{"compound": "K2BaCd2Se4", "space_group": "C2/m", "method": "MGGAC", "m_e* [m_0]": 0.31}
{"compound": "NaAg2AlCl6", "space_group": "No. 146", "system": "+2.4% equibiaxial strain in (10-10), other strain components zero", "method": "r2SCAN", "m_e* [m_0]": 0.37}
{"compound": "MgGa2SnN4", "space_group": "No. 25", "method": "HLE17", "m_e* [m_0]": 0.17}
{"compound": "CuZnAlSe3", "space_group": "Cm", "method": "AM05", "m_e* [m_0]": 0.11}
{"compound": "AuS2Cl", "space_group": "No. 20", "method": "LDA", "remark": "doubtful: it relaxed to a cell whose proportions differ from the given one's by over 8%", "m_e* [m_0]": 0.64}
{"compound": "Al5PSb4", "space_group": "R3m", "system": "+1.5% biaxial strain in the (0001) plane", "method": "r²SCAN+rVV10", "m_e* [m_0]": 0.17}
{"compound": "C16H16N2S4", "space_group": "No. 2", "method": "HSE06+D3", "remark": "doubtful", "m_e* [m_0]": 3.86}
{"compound": "C2N2S", "space_group": "No. 64", "system": "cell parameters taken from C2N2Se", "method": "rVV10", "m_e* [m_0]": 1.48}
{"compound": "3R-MoSe2", "system": "under uniaxial strain of +2% in the [0001] direction, other dimensions fixed", "method": "rev-vdW-DF2", "m_e* [m_0]": 0.61, "measured": "MoSe2 (1H monolayer, P63/mmc): electron mass 0.8 m_e (monolayer, temperature dependence of Shubnikov-de Haas oscillation amplitude)"}
{"compound": "Pb3Zn2S2Te3", "space_group": "No. 8", "method": "r2SCAN", "m_e* [m_0]": 0.57}
{"compound": "AgAlO2", "space_group": "No. 194", "method": "GLLB-SC", "m_e* [m_0]": 0.53}
{"compound": "Cs2PtAs2", "space_group": "No. 63", "method": "r2SCAN", "m_e* [m_0]": 0.69}